Simulation summary

Q: What does DFT-PBEsol give for the (010) surface of Ge2Si5C (Cm) (5.5 Å film) (remark: doubtful: the cells may differ in a second way, such as a distortion that only some of them made, so their differences needn't come from the stated change)?
A: The calculated direct band gap is 0.282 eV.

Q: What does HSEsol give for the (110) face of Cd2SeTe (No. 122) (8.9 Å thick film)?
A: The calculated direct band gap is 2.098 eV.

Q: What does HISS give for the (11-20) surface of In3GaPSb3 (R3m) (4.4 Å film)?
A: The calculated direct band gap is 2.206 eV.

Q: What does HSE12 give for the (010) face of CdHgZn2Te4 (No. 8) (4.4 Å thick film)?
A: The calculated direct band gap is 3.270 eV.

Task: estimate the DFT (LDA) result for the (100) face of Cu2InAlS2Se2 (No. 5) (11.0 Å thick film).
Answer: calculated direct band gap 1.131 eV

Task: estimate the HISS result for CsCaI3 (R-3c).
Answer: calculated direct band gap 5.294 eV

Task: estimate the vdW-DF2 result for Bi2O2Se (No. 15).
Answer: calculated direct band gap 1.501 eV

Experiment gives bulk ZnAs2 (P21/c) a band gap of 0.98 eV (300 K, exciton line in transmission plus binding energy).
Q: What does GLLB-SC give for the (001) face of ZnAs2 (No. 96) (9.7 Å thick film)?
A: The calculated direct band gap is 2.353 eV.

Task: estimate the DFT-r2SCAN result for the (100) face of Mg2Zn3Se5 (No. 119) (8.1 Å thick film).
Answer: calculated direct band gap 2.710 eV

Task: estimate the HISS+SOC result for the (100) face of stannite Ag2CdGeSe4 (No. 121) (14.7 Å thick film).
Answer: calculated direct band gap 1.627 eV

Task: estimate the rev-vdW-DF2 result for an atomically thin sheet of LiAlP2S6 (No. 15) (2L).
Answer: calculated direct band gap 2.873 eV

Q: What does HISS+SOC give for the (110) face of BaScCuTe3 (No. 11) (7.6 Å thick film)?
A: The calculated direct band gap is 1.914 eV.

Task: estimate the HSE12 result for the (11-20) face of KLiTlSb (No. 160) (7.1 Å thick film).
Answer: calculated direct band gap 1.018 eV

Q: What does HISS give for the (11-20) face of CdGa2HfO6 (No. 164) (3.4 Å thick film)?
A: The calculated direct band gap is 4.963 eV.

Task: estimate the DFT-PBEsol result for the (11-20) face of CdInPSe (No. 160) (6.3 Å thick film).
Answer: calculated direct band gap 1.232 eV

In the lab, bulk Y2O3 (bixbyite, Ia-3) shows a band gap of 5.5 eV.
Q: What does DFT-HSE06 give for the (001) face of Gd2S3-type Y2O3 (19.2 Å thick film)?
A: The calculated direct band gap is 3.694 eV.

Task: estimate the DFT-HSE06 result for an atomically thin sheet of SnHgSe2 (No. 160) (3L) (remark: doubtful: the run may have ended in a false, metastable or unconverged electronic or spin state).
Answer: calculated direct band gap 0.427 eV

Task: estimate the DFT-HSE06 result for the (010) surface of MgCd3SSe3 (Cm) (4.2 Å film).
Answer: calculated direct band gap 3.323 eV

Q: What does GAM give for the (11-20) face of KZnSb (No. 194) (6.7 Å thick film)?
A: The calculated direct band gap is 0.654 eV.

Task: estimate the HISS result for the (11-20) face of CaSnTeO6 (No. 149) (5.3 Å thick film).
Answer: calculated direct band gap 4.199 eV

Task: estimate the HSEsol+SOC result for an atomically thin sheet of Hf3TiS8 (No. 166) (1-layer-thick film).
Answer: calculated direct band gap 1.429 eV

Q: What does HISS give for an atomically thin sheet of Zr2TiS6 (No. 12) (2L)?
A: The calculated direct band gap is 1.968 eV.

Q: What does r²SCAN+D3(BJ) give for the (100) face of Cd3Zn2S5 (No. 44) (4.0 Å thick film)?
A: The calculated direct band gap is 2.700 eV.

Task: estimate the DFT-HSE06 result for the (10-10) surface of MgCd2S3 (P-3m1) (6.5 Å film).
Answer: calculated direct band gap 1.679 eV